LAK predicts that trigonal ZnHg3S2Se2 in P3m1 (under uniaxial strain of +1% in the [1-100] direction) (remark: doubtful: so small a gap may close between the k-points) has a calculated bandgap energy of 0.06 eV. HSE06 hybrid DFT predicts that orthorhombic In2Ga2B2AsSb5 in Pmm2 (external pressure of 3 GPa) has a calculated bandgap energy of 0.48 eV. GW (G0W0@HSE06) predicts that 1T-HfSe2 in P-3m1 has a calculated bandgap energy of 1.45 eV. Experimentally, it has a band gap of 1.13 eV (CdI2 type, indirect, optical absorption). DFT (PBEsol) gives Sc4PSeS2 in P2/m a calculated bandgap energy of 0.00 eV. r²SCAN+D3(BJ) predicts that tetragonal GaCs2H4F in P4/mmm has a calculated bandgap energy of 1.31 eV. HSE06 hybrid DFT predicts that orthorhombic Ti5Pt6W in Cmmm has a calculated bandgap energy of 0.00 eV. HSE06 hybrid DFT gives pyrite-type ZnO2 (under uniaxial strain of +1.5% in the [111] direction) a calculated bandgap energy of 4.39 eV. As measured, ZnO2 (Pa-3) has a band gap of 4.6 eV (nanostructure, optical absorption). HSE06 hybrid DFT gives cubic TlBa2SbO6 in Fm-3m ((001) biaxial strain, ε = -1.5%) a calculated bandgap energy of 1.29 eV.